compound, symmetry, system, theory, remark, cell volume per atom [Å3/atom], measured
rock-salt SnAs, Fm-3m, -, SCAN+rVV10, -, 23.5, -
Mn₅Co, Amm2, -, DFT-PBEsol, -, 10.2, -
In2Ga2B4AsP7, P1, P1 order with 17% unlike pairs, DFT-PBEsol, -, 16.6, -
AgP₃O₈, C2/m, -, MACE-MPA-0 (machine-learned potential), -, 13.3, -
Y₂N, P6₃mc, -, DFT-r2SCAN, -, 21.1, -
Au₂SnSb, P4/mmm, -1.6% axial strain in the [110] direction, PET-MAD-S 1.6 (machine-learned potential), -, 23.1, -
Co₅CuAg₆, Cmmm, -, DFT-HSE06, -, 15.4, -
ordered MgSn₀.₅Si₀.₅As₂, I4̄, "(100) biaxial strain, ε = +2%", DFT (LDA), -, 25.1, -
YSc2AlN4, C2/m, +2% biaxial strain in the (010) plane, DFT-PBEsol, -, 11.7, -
CeFe₂Mg₃, P6/mmm, -, DFT-r2SCAN, doubtful, 20.8, -
Co₂PdNi₃, P2/m, -, MACE-MPA-0 (machine-learned potential), -, 11.8, -
MoSn₂Se₃Te₃, P3m1, -, r²SCAN+rVV10, -, 27.1, -
SrMgPt₄Sn₂, R3̄m, -, DFT-PBEsol, -, 19.8, -
RbAlBiH, P3m1, -, MACE-MPA-0 (machine-learned potential), -, 28.8, -
HfTiSi2C4, P3m1, -, PET-OMat-S (machine-learned potential), -, 12.6, -
Ba₅AuZn₄, P4/mmm, -, DFT-HSE06, -, 34.6, -
sodium niobium oxide (NaNbO₃), P4mm, -, SCAN+rVV10, -, 12.3, NaNbO3 (Pbcm): volume = 11.92 Å³/atom (diffraction)
Mo₃Ga₂, P4/mbm, -, SOGGA11, -, 15.5, -
CuNi₅Al₂, I4/mmm, -, DFT-r2SCAN, -, 11.1, -
ordered Ga₀.₂Al₀.₈P₀.₄As₀.₆, R3m, -, GFN1-xTB (tight binding), -, 21.9, -
MnAg₃Se₄, I4̄2m, in the ferromagnetic phase, DFT-PBEsol, -, 23.8, -
Mn₂IrCo₂PtAl₂, Imma, -, DFT-PBEsol, -, 12.7, -
Cu₃AsS₄, P4̄3m, +3% axial strain in the [001] direction, DFT-r2SCAN, -, 18.3, unstrained Cu3AsS4 (Pmn21): volume = 18.37 Å³/atom (diffraction)
ordered In₀.₂Ga₀.₈As₀.₆Sb₀.₄, R3m, -, DFT-r2SCAN, -, 26.3, -